Calculated properties

Within r²SCAN, ordered Ta$_{1.5}$Nb$_{1.5}$Ga (space group No. 25) is found to have a DOS within ~0.2 eV of E$_{F}$ of 1.221 states/eV per atom.
Mo1 S1 Se1 (space group No. 187) (biaxial ε$_{∥}$ = +1.5%, (0001) plane) was studied in B3LYP, where its calculated bandgap energy equals 1.24 eV. Experiment gives Mo1 S1 Se1 (P3m1) an optical gap of 1.68 eV (film, 1 layer, photoluminescence).
Mo2 P4 Ta1 W1 (space group No. 25) was studied in PBE, where its volume per atom equals 14.9 Å^3/atom.
Mo3 S3 Te5 W1 (space group No. 6) (under 2 GPa) was studied in rev-vdW-DF2, where its d$_{max}$ from Te to its first coordination shell equals 2.736 Å and its volume strain ε$_{V}$ equals -4.494 %.
Lu1 O7 Si2 Y1 (space group No. 5) (-1.6% uniaxial strain parallel to [001]) was studied in r²SCAN, where its unit-cell parameter a equals 6.855 Å, its unit-cell edge length b equals 8.978 Å, its c equals 4.657 Å, its mass density equals 5.115 g/cm^3, its mean NN distance equals 1.736 Å and its min. Y–1NN distance equals 2.241 Å.
SrBr2 (space group Fm-3m) (on the lattice of SrCl2) was studied in PBE, where its Hill-averaged Poisson ratio equals 0.384, its polycrystalline P-wave velocity equals 3.996 km/s, its transverse elastic wave velocity in the polycrystal equals 1.737 km/s and its elastic Debye temperature θ$_{D}$ equals 189.9 K.
Ge1 Mo1 Si7 W3 (space group No. 38) (biaxial ε$_{∥}$ = +3%, (010) plane) was studied in r²SCAN, where its d$_{max}$ from Ge to its first coordination shell equals 2.726 Å and its perpendicular strain ε$_{⊥}$ along the (010) normal equals -1.431 %.
Al2 As3 In4 P3 (space group No. 25) was studied in PET-OMAD-S (machine-learned potential), where its volume per atom equals 24.9 Å^3/atom.
Within r²SCAN, Fe1 Li3 Ni2 O6 (space group No. 12) is found to have a largest atomic spin magnetic moment of 4.020 μB.
Na1 Se2 V1 (space group No. 166) (same cell size and shape as NaInSe$_{2}$) was studied in LDA, where its magnetic moment per atom equals 0.50 Bohr magnetons per atom.
Ag2 Ba1 Se4 Ti1 (space group No. 23) (under biaxial strain of +2% in the (001) plane, other dimensions fixed) was studied in PBEsol, where its elastic strain energy equals 5.262 meV per atom and its mean in-plane stress σ$_{∥}$ (positive = tensile) equals 1.625 GPa.
Al1 As4 Ga2 In1 (space group No. 8) was studied in TPSS, where its electron effective mass equals 0.03 m_0.
Within PBE, ordered Hf$_{0.5}$Ti$_{0.5}$O$_{2}$ (space group No. 115) (remark: doubtful: it includes the strain energy of another functional's geometry) is found to have an E$_{form}$ of -3.19 eV atom⁻¹. As measured, HfTiO4 (orthorhombic alpha-PbO2 type, disordered, Pbcn) has a formation enthalpy of -2034 kJ/mol (powder, 298 K, oxide-melt solution calorimetry with tabulated oxide enthalpies).
Within r²SCAN, tetragonal Ruddlesden-Popper Sr$_{3}$Hf$_{2}$O$_{7}$ (under 6 GPa) is found to have a volume strain ε$_{V}$ of -3.640 %.
HfMoO5 (space group Pm) was studied in PBE, where its harmonic average of the effective mass of holes over crystal directions equals 2.068 m_0.
Within r²SCAN+rVV10, O6 S1 Sn3 (space group No. 63) (same cell size and shape as Pb$_{3}$SO$_{6}$) is found to have an electron effective mass of 0.72 m_0.
SrCaRu2O6 (space group Imm2) was studied in PBEsol, where its unit-cell parameter a equals 5.460 Å, its unit-cell edge length b equals 7.696 Å, its c equals 5.533 Å, its mass density equals 6.083 g/cm^3, its mean NN distance equals 2.052 Å and its min. O–1NN distance equals 1.965 Å.
h-boron nitride (-2% uniaxial strain parallel to [1$\bar{1}$00]) was studied in rev-vdW-DF2 (remark: doubtful: the cell may not be fully relaxed), where its calculated direct band gap equals 3.585 eV. As measured, BN (hexagonal (layered), P63/mmc) has a smallest direct gap of 6.42 eV (film, 300 K, photocurrent excitation spectroscopy).
Within r²SCAN+D3(BJ), MoO$_{2}$ (molybdenum dioxide) (space group No. 141) is found to have a DOS within ~0.2 eV of E$_{F}$ of 0.309 states/eV per atom, a near-E$_{F}$ spin polarization of 95.14 %, a largest atomic spin magnetic moment of 1.849 μB and a total energy with respect to the Fd$\bar{3}$m structure of -234.2 meV per atom.
C2 N2 Nb1 W3 (space group No. 25) was studied in PET-MAD-S 1.6 (machine-learned potential), where its lowest zone-center optical phonon frequency (negative if imaginary) equals 141.9 cm^-1.
Ag2 Pd1 Sn1 (space group No. 6) (biaxial ε$_{∥}$ = +2%, (001) plane) was studied in SevenNet-l3i5 (machine-learned potential), where its volume per atom equals 18.6 Å^3/atom.
A 2D sheet of In8 S1 Se3 Te4 (in-plane strain: +0.75%, biaxial) was studied in PBE0@PBE, where its calculated bandgap energy equals 2.45 eV.
Sc5TiN6 (space group P-3m1) was studied in AM05, where its DOS within ~0.4 eV of E$_{F}$ equals 0.140 states/eV per atom.
Within LDA, LiPt6Cd (space group P4/mmm) is found to have a DOS within ~0.2 eV of E$_{F}$ of 0.716 states/eV per atom.
Ag1 Al2 Cu1 (space group No. 10) (under biaxial strain of +2.4% in the (001) plane, other dimensions fixed) was studied in PET-OMAD-S (machine-learned potential), where its lowest zone-center optical phonon frequency (negative if imaginary) equals 54.10 cm^-1.
Within MACE-MPA-0 (machine-learned potential), double perovskite NaLa$_{2}$TaO$_{6}$ is found to have a volume per atom of 14.3 Å^3/atom.
Within PET-MAD-S 1.6+D3(BJ) (machine-learned potential), ordered Ge$_{2.5}$Si$_{0.5}$N$_{4}$ (space group No. 216) (biaxial ε$_{∥}$ = -3%, (001) plane) is found to have a volume per atom of 9.2 Å^3/atom.
HgCoOSe (space group P3m1) was studied in MS2 (remark: not the ground state), where its DOS within ~0.2 eV of E$_{F}$ equals 0.522 states/eV per atom, its mean carrier speed at the Fermi energy equals 4.885 10⁵ m/s, its near-E$_{F}$ spin polarization equals 15.78 % and its largest atomic spin magnetic moment equals 2.123 μB.
Br2 Li4 Se2 Sr1 (space group No. 123) (-0.75% uniaxial strain parallel to [110]) was studied in PBE, where its unit-cell parameter a equals 4.541 Å, its c equals 11.34 Å, its mass density equals 3.075 g/cm^3, its mean NN distance equals 2.640 Å, its min. Br–1NN distance equals 2.866 Å and its d$_{max}$ from Br to its first coordination shell equals 3.226 Å.
Within r²SCAN, Ga4 In4 S1 Se6 Te1 (space group No. 38) is found to have a calculated bandgap energy of 0.00 eV.
MgCo6Ge3Si3 (space group P-6m2) was studied in optB88-vdW, where its calculated bandgap energy equals 0.00 eV.
C5 Si5 Sn1 Zr1 (space group No. 156) was studied in PBEsol, where its volume per atom equals 13.0 Å^3/atom.